First-principles data

Ti₂FeNiSb₂ (101̄1) surface (space group R3m), terminated by Ti over Sb and Fe, from the bulk band edges by HSE06 -> ionization energy 4.1 eV
ordered W₀.₂₅Mo₀.₇₅Se₂ (0001) surface (space group P6̄m2), terminated by Se over Mo, Se, Se, Mo, Se, Se and W, from the bulk band edges by HSE06 -> ionization energy 5.3 eV
CaSn(BO₃)₂ (011̄2) surface (space group R3̄), terminated by half a layer of O over B, O, half a layer of O and CaSn, from the bulk band edges by HSE06 -> ionization energy 8.9 eV
BaCaSn (101) surface (space group Pnma), terminated by BaSn over Ba, from the bulk band edges by HSE06 -> ionization energy 2.8 eV
KNaFeSi4O10 (space group P-1), (010) surface, ending in O (out of 3 O) over Si, 2 O (out of 3 O) and KO2, from the bulk band edges by r2SCAN+U -> ionization energy 4.6 eV
SrTiO₃ (112̄0) surface (space group R3̄c), terminated by 2 O over O, from the bulk band edges by r2SCAN -> ionization energy 6.5 eV [lab value: SrTiO3 (cubic perovskite, Pm-3m): ionisation energy = 7.5 eV ((001) face, photoelectron spectroscopy)]
BaLaAuTe₂S (130) surface (space group Cmcm), terminated by Au over S, from the bulk band edges by r2SCAN+rVV10 -> ionization energy 4.2 eV
YNb₃S₆ (0001) surface (space group P6₃/mcm), terminated by half a layer of Y over 3 S, from the bulk band edges by r2SCAN -> ionization energy 2.3 eV
MoO₃ (101̄) surface (space group Pc), terminated by half a layer of O over 2 O and Mo₂O, from the bulk band edges by r2SCAN -> ionization energy 9.1 eV [lab value: MoO3 (Pnma): ionisation energy = 9.5 eV]
NiRe₂O₈ (111̄) surface (space group C2/m), terminated by O over O and O, from the bulk band edges by r2SCAN+U+rVV10 -> ionization energy 8.5 eV
ATO-type AlPO₄ (101̄0) surface, terminated by O (out of 4 O) over AlPO, O, 3 O (out of 4 O) and AlPO₃, from the bulk band edges by r2SCAN -> ionization energy 10.4 eV
Ca₂NBr (101̄4) surface (space group R3̄m), terminated by Ca over NBr, from the bulk band edges by HSE06 -> ionization energy 4.4 eV
Sr₆CaZr(BO₃)₆ (101̄1) surface (space group R3̄), terminated by O over B, from the bulk band edges by HSE06 -> ionization energy 7.7 eV
monoclinic CsHSO₄ (010) surface, terminated by half a layer of O over O, from the bulk band edges by HSE06 -> ionization energy 8.3 eV
MgCd3Te4 (space group I-42m), (102) surface, ending in MgCd3Te4 over MgCd3Te4, from the bulk band edges by r2SCAN+rVV10 -> ionization energy 5.7 eV
Ba₄Zr₃TiO₁₂ (101) surface (space group P4/mmm), terminated by half a layer of BaO over ZrO₂, BaO and ZrO₂, from the bulk band edges by HSE06 -> ionization energy 5.3 eV
ordered Ga₀.₈₇₅Al₀.₁₂₅P (110) surface (space group F4̄3m), terminated by Ga₄P₄ over Ga₃AlP₄, from the bulk band edges by HSE06 -> ionization energy 5.8 eV
Bi₅Nb₃O₁₅ (100) surface (space group Pnc2), terminated by half a layer of Bi over O, from the bulk band edges by r2SCAN+rVV10 -> ionization energy 5.5 eV
CuHgSCl (010) surface (space group Pmma), terminated by HgS over CuCl, from the bulk band edges by HSE06 -> ionization energy 5.4 eV
skutterudite Rh₂Ge₃Se₃ (011̄2) surface, terminated by half a layer of Rh₄Ge₂Se₂ over 2 Se, from the bulk band edges by HSE06 -> ionization energy 4.7 eV
chalcopyrite CuGaS₂ (110) surface, terminated by CuGaS₂ over CuGaS₂, from the bulk band edges by r2SCAN -> ionization energy 5.3 eV
BaCaMgF6 (space group P-31c), (10-11) surface, ending in F (out of BaF2) over Mg and F, from the bulk band edges by r2SCAN -> ionization energy 8.9 eV
Ge₂SiO₆ (110) surface (space group C2/c), terminated by O over Ge, from the bulk band edges by r2SCAN -> ionization energy 8.2 eV
Cu₂CdSnTe₃S (010) surface (space group Cm), terminated by half a layer of Te over Cu, from the bulk band edges by r2SCAN+rVV10 -> ionization energy 5.0 eV
C₆H₁₅NO₈ (101) surface (space group P2₁), terminated by H over 2 H (out of C₂H₃O₅), CH, CH (out of CH₂), N, H (out of 3 H), HO, H, O, 2 H (out of 3 H), 2 H, H (out of CH₂), O, C₂HO₅ (out of C₂H₃O₅) and C₄H₂, from the bulk band edges by HSE06 -> ionization energy 6.0 eV
Ba₂ZnSe₃ (001) surface (space group Pnma), terminated by Zn over Se, from the bulk band edges by r2SCAN+rVV10 -> ionization energy 5.5 eV
SrCuV2O7 (space group Pnma), (100) surface, ending in Sr over 2 O, from the bulk band edges by HSE06 -> ionization energy 6.0 eV
FeC₆H₂O₄N₂·2H₂O (010) surface (space group P1̄), terminated by H over O, H and O, from the bulk band edges by r2SCAN+rVV10 -> ionization energy 4.7 eV
YIrO₄ (101̄) surface (space group P2₁/c), terminated by half a layer of O over half a layer of O and O, from the bulk band edges by r2SCAN -> ionization energy 5.7 eV
BaV₃O₈ (001) surface (space group P2₁/m), terminated by O over Ba, from the bulk band edges by r2SCAN+U -> ionization energy 4.8 eV
zircon-type CaCrO₄ (101) surface, terminated by Ca over 2 O, from the bulk band edges by r2SCAN -> ionization energy 6.2 eV
CsTmSiS₄ (010) surface (space group P2₁2₁2₁), terminated by half a layer of S over S, from the bulk band edges by r2SCAN+rVV10 (remark: 4f levels left out) -> ionization energy 6.2 eV